Calculated properties

When wurtzite beryllium oxide ((10-10)-plane biaxial strain: +2%) is calculated with PET-MAD-S 1.6 (machine-learned potential), the cell volume per atom is 7.1 Å^3/atom. Experimentally, unstrained BeO (P63mc) has a volume of 6.90 Å³/atom (diffraction).
When RbO2F2 in C2/m is calculated with HSE06, the cell volume per atom is 19.8 Å^3/atom.
When AgHg2InS4 in I-42m, No. 121 (+2% strain applied along the [001] axis) is calculated with PET-MAD-S 1.6 (machine-learned potential), the cell volume per atom is 25.4 Å^3/atom.
We ran r2SCANh on Sr2OIBr in Ima2 (-0.75% biaxial strain in the (100) plane) and found that its cell volume per atom is 29.8 Å^3/atom.
We ran SevenNet-0+D3(BJ) (machine-learned potential) on ZrP2O6F2 in P-3m1 and found that its cell volume per atom is 13.7 Å^3/atom.
When ordered Sc0.25In0.25Al0.5N in C2/m, No. 12 is calculated with r2SCAN, the cell volume per atom is 10.1 Å^3/atom.
We ran r2SCAN on Mn3FeNi2 in P4/mmm and found that its cell volume per atom is 12.7 Å^3/atom.
When Sc2O2S in Immm is calculated with OFR2, the cell volume per atom is 15.5 Å^3/atom. When Sc2O2S (P63/mmc) is measured, the volume is 13.43 Å³/atom (diffraction).
We ran PET-OMat-S (machine-learned potential) on La2RhPd in Amm2, No. 38 and found that its cell volume per atom is 24.9 Å^3/atom.
When NaICl2 in C2/c, No. 15 ((001)-plane biaxial strain: -1%) is calculated with MS-B86bl, the cell volume per atom is 35.4 Å^3/atom.
We ran PBEsol on MoMnFeAl in P4mm, No. 99 and found that its cell volume per atom is 12.3 Å^3/atom.
When Ba2PbSrO4 in P4/mmm, No. 123 is calculated with r2SCAN+rVV10, the cell volume per atom is 19.1 Å^3/atom.
We ran rVV10 on 4Ha-tantalum diselenide and found that its cell volume per atom is 22.8 Å^3/atom. When TaSe2 (P63/mmc) is measured, the volume is 21.75 Å³/atom (diffraction).
We ran r2SCAN on K2Te in P4/nmm and found that its cell volume per atom is 41.9 Å^3/atom. Measurements on K2Te (Fm-3m) find a volume of 45.15 Å³/atom (diffraction).
When B19 TiPt (+4.5% strain applied along the [001] axis) is calculated with r2SCAN, the cell volume per atom is 15.8 Å^3/atom. Experiment gives unstrained TiPt (Pm-3m) a volume of 16.26 Å³/atom (diffraction).
We ran MS-B86bl on NiSi in Pmmn and found that its cell volume per atom is 11.4 Å^3/atom. As measured, NiSi (Pnma) has a volume of 12.15 Å³/atom (diffraction).
When Ba2TlO3Br in P4/nmm, No. 129 is calculated with r2SCAN, the cell volume per atom is 21.2 Å^3/atom.
When chalcopyrite copper aluminum disulfide in I-42d, No. 122 is calculated with r2SCAN+SOC, the cell volume per atom is 18.4 Å^3/atom. Measurements on it find a volume of 18.57 Å³/atom (diffraction).
We ran PET-OMat-S (machine-learned potential) on inverse perovskite Ti3InN ((001)-plane biaxial strain: +1%) and found that its cell volume per atom is 15.0 Å^3/atom.
When Au3SnBi2 in I4/mmm, No. 139 is calculated with SevenNet-0 (machine-learned potential), the cell volume per atom is 25.9 Å^3/atom.
When WMo2STe3Se2 in Cm (-1.5% biaxial strain in the (001) plane) is calculated with BEEF-vdW, the cell volume per atom is 24.3 Å^3/atom.
When LiCd2GaTe4 in I-42m (at 1.5 GPa) is calculated with PBEsol, the cell volume per atom is 30.5 Å^3/atom.
We ran WC on KAlSe2 in C2, No. 5 and found that its cell volume per atom is 34.0 Å^3/atom.
We ran PBEsol on SrCaSn2Te2S2 in P2/m and found that its cell volume per atom is 29.1 Å^3/atom.
We ran SevenNet-0 (machine-learned potential) on GaAl6N4As3 in R3m, No. 160 (remark: doubtful: it relaxed to a cell whose proportions differ from the given one's by over 8%) and found that its cell volume per atom is 14.6 Å^3/atom.
When NaBiF4 (sodium bismuth fluoride) in I41/amd, No. 141 is calculated with r2SCAN, the cell volume per atom is 14.2 Å^3/atom.
We ran PBEsol on Ga2In2BN5 in Imm2, No. 44 and found that its cell volume per atom is 11.6 Å^3/atom.
When MoAu in Pmmn is calculated with r2SCAN, the cell volume per atom is 16.6 Å^3/atom.
When CsBaCO3F in P-6m2, No. 187 is calculated with r2SCAN+D4, the cell volume per atom is 19.7 Å^3/atom.
When BaAg3Si in R3m, No. 160 is calculated with BEEF-vdW, the cell volume per atom is 25.0 Å^3/atom.
When LiKHgTe in F-43m, No. 216 is calculated with AM05, the cell volume per atom is 27.9 Å^3/atom.
We ran LDA on ordered Ba0.5Ca0.5Sr2InO in I4/mmm, No. 139 and found that its cell volume per atom is 25.9 Å^3/atom.